DFT results

[mBEEF] CsAgMgTe2 in I-4m2: mean atomic volume = 34.7 Å³/atom
[DFT (LDA)] HfAgZn in P-6m2: mean atomic volume = 16.4 Å³/atom
[SCAN+rVV10] calcium zinc oxysulfide in P63mc, +1.5% uniaxial strain along [11-20]: mean atomic volume = 17.2 Å³/atom
[DFT (r2SCAN)] Ga3AlSb4 in Amm2: mean atomic volume = 29.0 Å³/atom
[SOGGA] Ag2Pd2Ni in P2/m: mean atomic volume = 14.4 Å³/atom
[DFT (r2SCAN)] Ba2PdCuP2 in P-6m2: mean atomic volume = 23.9 Å³/atom
[SevenNet-l3i5 (machine-learned potential)] rock-salt scandium monoselenide in Fm-3m, +0.75% biaxial strain in the (110) plane: mean atomic volume = 20.7 Å³/atom [experiment: unstrained ScSe (Fm-3m): volume = 20.09 Å³/atom (diffraction)]
[hybrid DFT (HSE06)] Cd3AsClI2 in Pm: mean atomic volume = 36.2 Å³/atom